C22H8F8 (P-1): theory against experiment

### Volume
| source | value | notes |
|---|---|---|
| r2SCAN+rVV10 | 10.16 Å³/atom | calculated |
| experiment | 10.79 Å³/atom | 120 K, diffraction |